Q: What does PBEsol+D3(BJ) give for Ag4BC (space group P4/mmm) (remark: doubtful: it includes the strain energy of another functional's geometry)?
A: The energy of mixing from Ag2B and Ag2C in the Fm-3m structure is -3.994 meV/atom.

Task: estimate the PBEsol result for tin lead silicide (Sn2PbSi) (space group P3m1) (at 3 GPa) (remark: without LO-TO splitting).
Answer: highest zone-center phonon 427 cm⁻¹

Task: estimate the PBEsol+DMFT result for MgNi3Ag2 (space group P-3m1).
Answer: theoretical band gap 0.00 eV

Task: estimate the PBEsol result for RbB3S5 (space group P1).
Answer: static dielectric constant 6.2

Q: What does PBEsol give for vanadium tantalum molybdenum silicide (V2TaMoSi4) (space group Pmm2)?
A: The phonon-limited resistivity at 300 K is 25.6 μΩ cm.

Q: What does LDA give for CsRbTlInTe2 (space group Pm)?
A: The hole mass (harmonic mean over directions) is 0.787 m_e and the energy of mixing from Cs2TlInTe2 and Rb2TlInTe2 in the Pm structure is -1.904 meV/atom.

Q: What does r²SCAN give for VFe3O6 (space group R3) (remark: not the ground state; doubtful)?
A: The density is 5.190 g/cm³, the mean distance to the nearest neighbour is 1.941 Å, the lattice constant a is 5.033 Å, the lattice constant c is 13.76 Å, the mean distance from Fe to its 6 nearest neighbours is 2.054 Å and the mean distance from V to its 6 nearest neighbours is 1.955 Å.

Task: estimate the rVV10 result for BaSr7Au4 (space group P3m1) (remark: doubtful: it includes the strain energy of another functional's geometry).
Answer: formation energy -0.56 eV per atom

Q: What does PET-OMAD-S (machine-learned potential) give for intermetallic Pd3Sn (space group Pmmn)?
A: The lowest optical phonon at the zone centre (negative if imaginary) is 73.39 cm⁻¹.

Task: estimate the r²SCAN result for SiGeC2 (space group P-4m2).
Answer: highest zone-centre vibration of the computed cell 807.0 cm⁻¹ and energy of mixing from SiC and GeC in the F-43m structure 7.457 meV/atom

Q: What does DD-r²SCANH give for Ag2PtF6 (space group R-3) (+0.75% shear strain between [1-100] and [0001])?
A: The theoretical smallest direct gap is 6.232 eV.

Task: estimate the HISS result for barium strontium manganese oxide (Ba2SrMn2O8) (space group R-3m).
Answer: volume 14.9 Å³ per atom

Task: estimate the WC result for Sc3N2 (space group P-3m1) (+1.5% biaxial strain in the (0001) plane).
Answer: theoretical band gap 0.00 eV

Task: estimate the HSE06 result for intermetallic Ag2Zn (space group I4/mmm) (+2.4% equibiaxial strain in (100), other strain components zero).
Answer: theoretical band gap 0.00 eV

Task: estimate the LDA result for cadmium selenide (CdSe) (space group Fm-3m) (at 2 GPa).
Answer: density of states within about 0.2 eV of the Fermi level 0.308 states/eV per atom and mean Fermi velocity 4.684 10⁵ m/s

Q: What does r²SCAN give for tetragonal SrHfO3 (space group I4/mcm) (+4.5% biaxial strain in the (100) plane)?
A: The lowest optical phonon at the zone centre (negative if imaginary) is -50.62 cm⁻¹, the mean electronic relative permittivity is 4.096 and the long-wavelength refractive index (mean over directions) is 2.024.

Task: estimate the BLYP result for wurtzite ZnTe (space group P6_3mc).
Answer: volume 30.8 Å³ per atom
Experiment gives it a volume of 27.59 Å³/atom (diffraction).

Q: What does HSE06 give for BaSWO6 (space group P3)?
A: The lowest optical phonon at the zone centre (negative if imaginary) is 44.25 cm⁻¹.

Task: estimate the HSE12s result for Si3C (space group P-3m1).
Answer: volume 14.6 Å³ per atom

Task: estimate the PBEsol result for SrFe2SiP (space group I4mm).
Answer: bulk modulus 87 GPa

Q: What does PET-MAD-S 1.6 (machine-learned potential) give for intermetallic Ca2Au (space group Cmce) (remark: doubtful: it relaxed to a cell whose proportions differ from the given one's by over 8%)?
A: The formation energy is -0.52 eV per atom.

Q: What does r²SCAN give for titanium vanadium silicide (TiV2Si2) (space group P4/mbm)?
A: The formation energy is -0.65 eV per atom.

Q: What does r²SCAN+rVV10 give for Li3Rh6SiGe2 (space group Immm)?
A: The formation energy is -0.74 eV per atom.

Task: estimate the PET-OMAD-S (machine-learned potential) result for kesterite Ag2ZnSiS4 (remark: without LO-TO splitting).
Answer: highest zone-center phonon 482 cm⁻¹

Q: What does r²SCAN give for intermetallic Mo2Rh3Ni (space group P-6m2)?
A: The magnetic moment is 0.17 μB per atom.

Task: estimate the mBEEF result for SrGaAlTe2S2 (space group Pnc2).
Answer: theoretical band gap 2.50 eV

Task: estimate the PET-OMAD-S (machine-learned potential) result for Ti2ZrAl5 (space group I4/mmm).
Answer: bulk modulus 104 GPa

Q: What does MGGAC give for barium scandium ruthenium oxide (Ba2ScRuO6) (space group Fm-3m) (remark: not the ground state)?
A: The magnetic moment is 0.30 μB per atom.

Task: estimate the HSE06 result for AlHBr (space group Immm) (cell parameters taken from TlHBr).
Answer: theoretical smallest direct gap 2.477 eV

Q: What does SevenNet-0 (machine-learned potential) give for intermetallic CoNi2 (space group I4/mmm) (under biaxial strain of +1% in the (001) plane)?
A: The lowest optical phonon at the zone centre (negative if imaginary) is 166.9 cm⁻¹.

Task: estimate the optPBE-vdW result for MgSc4C2S (space group P-6m2) (remark: doubtful: it includes the strain energy of another functional's geometry).
Answer: formation energy -0.95 eV per atom

Q: What does revPBE0 give for Ba4Te3O (space group Pm-3m)?
A: The theoretical band gap is 2.57 eV.